Benchmark for C5H6N6 (P2/c)

Volume
- experiment: 9.91 Å³/atom (153 K, diffraction)
- calculated, r2SCAN+rVV10: 9.37 Å³/atom